compound	symmetry	case	lab value	functional	remark	result
tetragonal BaFr$_{2}$Cl$_{4}$	I4/mmm, No. 139	-	-	HISS	-	computed E$_{g}$ 6.20 eV
InSbS	P21/m	on the lattice of InAsS	-	r²SCAN	-	electronic density of states near the Fermi level (within about 0.2 eV) 0.255 states/eV per atom
orthorhombic Co$_{6}$TiZr$_{2}$Sc$_{3}$	Cmmm, No. 65	-	-	r²SCAN	doubtful	lattice constant a 4.436 Å; cell length b 13.31 Å; c lattice constant 6.315 Å; crystallographic density D$_{x}$ 6.400 g cm⁻³; mean nearest-neighbour distance 2.670 Å; minimum distance from Ti to its nearest neighbors 2.641 Å
orthorhombic SnIrCoMn	Pmmm, No. 47	-	-	PBEsol	-	net magnetic moment μ 1.15 μB/atom
tetragonal Zn$_{3}$Mg$_{2}$O$_{5}$	I-4m2, No. 119	at a pressure of 6 GPa	-	PBEsol	without LO-TO splitting	top zone-centre optical mode 641 cm^-1
rhombohedral Ti$_{2}$Ge$_{5}$C$_{7}$	R3m, No. 160	-	-	HSE06	-	crystallographic density D$_{x}$ 5.266 g cm⁻³; mean nearest-neighbour distance 1.986 Å; lattice constant a 3.255 Å; c lattice constant 55.98 Å; average nearest-neighbor distance at the 4-coordinate Ge site 1.986 Å
hexagonal Cu$_{2}$Ni$_{3}$La	P6/mmm, No. 191	-	-	r2SCAN+SOC	-	electronic density of states near the Fermi level (within about 0.2 eV) 0.551 states/eV per atom
CrB-type NiB	-	-	-	PET-OMAD-S (machine-learned potential)	without LO-TO splitting	top zone-centre optical mode 770 cm^-1
rocksalt PbSe	-	-	Poisson's ratio = 0.291 (isotropic average of measured elastic constants), longitudinal speed of sound = 3220 m/s, or 3.22 km/s (NaCl type), transverse speed of sound = 1760 m/s (NaCl type), Debye temperature = 138 K (200 K, calorimetric)	PBEsol	-	Poisson's ratio ν$_{H}$ in the Hill approximation 0.264; polycrystalline longitudinal sound velocity 3.352 km s⁻¹; transverse wave speed c$_{T}$ in a polycrystalline solid 1.899 km s⁻¹; Debye characteristic temperature from elastic data 206.1 K
cubic InAuAg$_{2}$	F-43m, No. 216	-	-	r²SCAN	-	mean atomic volume 18.4 Å³/atom
tetragonal Co$_{3}$Ru$_{3}$MoTi	P-4m2, No. 115	-	-	BLYP	-	formation energy -0.13 eV atom⁻¹
trigonal Cs$_{3}$F$_{2}$Cl	P-3m1, No. 164	-	-	SevenNet-0+D3(BJ) (machine-learned potential)	-	Voigt–Reuss–Hill shear modulus 9.70 GPa; modulus of elasticity (Hill average) 24.85 GPa; elastic stiffness coefficient c$_{11}$ 31.92 GPa; elastic stiffness coefficient c$_{12}$ 12.93 GPa; elastic stiffness coefficient c$_{13}$ 13.04 GPa; elastic stiffness coefficient c$_{33}$ 28.38 GPa
trigonal Cd$_{2}$MgSTe$_{2}$	P3m1, No. 156	-	-	N12	-	effective mass of electrons 0.12 m_e
In4NP2As	R3m	-	-	PBEsol	-	Debye characteristic temperature from elastic data 265.0 K
Ba2CrSbO6	C2/m	on the lattice of Sr2CrSbO6	-	PBEsol	without LO-TO splitting	top zone-centre optical mode 807 cm^-1
orthorhombic SnZnO$_{3}$	Amm2, No. 38	same cell size and shape as ZnGeO$_{3}$	-	r²SCAN	-	lowest zone-center optical phonon frequency (negative if imaginary) -168.5 cm^-1